Sn2Si4C3Ge3 (Cm), +2.4% biaxial strain in the (010) plane / r²SCAN / electronic DOS in a window of about ±0.4 eV centered on the Fermi energy 0.174 states/eV per atom / energy relative to the unstrained structure 14.49 meV/atom / mean biaxial stress (tension positive) 5.622 GPa
rhombohedral HfZrMo4N6 (No. 146) / BLYP / calculated band-gap energy 0.0 eV
tetragonal Cu2S (No. 141), +1.5% biaxial strain in the (001) plane / PBEsol / relative change in the (001) interplanar spacing -1.897 %
CoCl2, sheet, +2.4% biaxial strain in its plane / MACE-MPA-0 (machine-learned potential) / lowest zone-center optical phonon frequency (negative if imaginary) 134.9 cm-1
A15 V3Ir / PBE / V/N 14 Å^3/atom; vs observed: volume = 13.70 Å³/atom (diffraction)
orthorhombic Ca2RuO4 (No. 64), +1% biaxial strain in the (001) plane / r²SCAN / longest O bond length in the first coordination shell 2.302 Å / relative change in the (001) interplanar spacing -1.135 %
cubic perovskite CsCdBr3 / PBEsol+D3 / incompressibility 34 GPa
Pu2C3-type Y2C3, -1% uniaxial strain along [111] / PET-OMat-S (machine-learned potential) / V/N 14 Å^3/atom
monoclinic Nb2TiVO8 (No. 8), -2.4% biaxial strain in the (001) plane / r²SCAN / electronic DOS in a window of about ±0.4 eV centered on the Fermi energy 0.205 states/eV per atom / near-EF spin polarization 52.48 % / largest on-site spin moment 1.315 μ_B
trigonal Ti2W2AlC3 (No. 156), +1% uniaxial strain along [0001] / revPBE / electronic DOS in a window of about ±0.4 eV centered on the Fermi energy 0.294 states/eV per atom
orthorhombic FeNiB (No. 46), +1.2% biaxial strain in the (001) plane / PBEsol / electronic DOS in a window of about ±0.2 eV centered on the Fermi energy 0.776 states/eV per atom / near-EF spin polarization -33.97 % / largest on-site spin moment 1.863 μ_B / energy relative to the unstrained structure 2.857 meV/atom / mean biaxial stress (tension positive) 4.527 GPa
Ge2SiN4 (I-42d), +1% biaxial strain in the (001) plane / MACE-MPA-0 (machine-learned potential) / V/N 11 Å^3/atom
orthorhombic LaScO3 (Pnma), +3% uniaxial strain along [001] / PBEsol / longest La bond length in the first coordination shell 2.889 Å / average transverse strain -0.945 %
orthorhombic Ga2AlAs2Sb (No. 44), -2.25% uniaxial strain along [100] / PBEsol / V/N 24 Å^3/atom
rhombohedral Sc2InGaO6 (No. 146), -3.6% biaxial strain in the (0001) plane / SevenNet-l3i5 (machine-learned potential) / V/N 11 Å^3/atom
Ti3V2CN4 (R-3m) / MACE-MPA-0 (machine-learned potential) / lowest zone-center optical phonon frequency (negative if imaginary) 96.25 cm-1